First-principles data

In3Te4 in C2/m
functional: r2SCAN+rVV10
volume: 32 Å3/atom

Pr(SO4)Cl in P21/c
functional: r²SCAN
volume: 15 Å3/atom

Rb4OI2 in I4/mmm
functional: r2SCAN+rVV10
volume: 39 Å3/atom

ScRhSn4 in I4/mcm
functional: r²SCAN
volume: 23 Å3/atom

Sc4NbZn5 in P4/mmm
functional: r²SCAN
volume: 18 Å3/atom

ScMgZnAl in Pmmm
functional: r²SCAN
volume: 18 Å3/atom

SmYS2Cl2 in Pmm2
functional: r2SCAN+rVV10
volume: 27 Å3/atom

Rb2LiBS3 in C2
functional: r2SCAN+rVV10
volume: 25 Å3/atom

Sr2Pd4Ga3Sb in P-4m2
functional: r²SCAN
volume: 21 Å3/atom

C6H6BFO2 in P21/c
functional: r2SCAN+rVV10
volume: 9 Å3/atom
experiment: volume = 9.74 Å³/atom (100 K, diffraction)

Ba2SrIn3 in Cmmm
functional: r²SCAN
volume: 37 Å3/atom

Rb3ZnCl5 in I4/mcm
functional: r2SCAN+rVV10
volume: 29 Å3/atom

AgZnCo2F8 in Cmmm
functional: r2SCAN+U
volume: 12 Å3/atom

SrHfP2 in R3m
functional: r²SCAN
volume: 23 Å3/atom

Mn2Hf3S8 in C2/m
functional: r²SCAN
volume: 21 Å3/atom

C3H14F2N2O13S2U2 in P21
functional: r2SCAN+rVV10
volume: 10 Å3/atom
experiment: volume = 10.41 Å³/atom (150 K, diffraction)

K4SrNp3O12 in Im-3m
functional: r²SCAN
volume: 16 Å3/atom

Zr6C5N in C2/m
functional: r²SCAN
volume: 13 Å3/atom

Cs2LiBaBr5 in Cmc21
functional: r2SCAN+rVV10
volume: 38 Å3/atom

BaSrCa4 in P2/m
functional: r²SCAN
volume: 49 Å3/atom

Ho3Si3O10F in P21/c
functional: r²SCAN
volume: 12 Å3/atom
experiment: volume = 12.30 Å³/atom (diffraction)

KTl2Cu2F7 in I4/mmm
functional: r2SCAN+U
volume: 15 Å3/atom

Ca2MgNi2 in C2/c
functional: r²SCAN
volume: 21 Å3/atom

Gd2MoO6 in I-42m
functional: r²SCAN
volume: 15 Å3/atom

ZrPt9Sb2 in P4/mmm
functional: r²SCAN
volume: 17 Å3/atom

SrAg2In2 in Pnma
functional: r²SCAN
volume: 25 Å3/atom

Ac2NiRhO6 in P21/c
functional: r2SCAN+U
volume: 13 Å3/atom

CsPbCo2Br8 in R-3
functional: r2SCAN+U+rVV10
volume: 32 Å3/atom

CoFeF5 in Immm
functional: r2SCAN+U
volume: 13 Å3/atom

Ba2HgF8 in Immm
functional: r²SCAN
volume: 15 Å3/atom

barium chloroiodide in Pnma
functional: r2SCAN+rVV10
volume: 34 Å3/atom

Ag5Au4 in I4/mmm
functional: r²SCAN
volume: 17 Å3/atom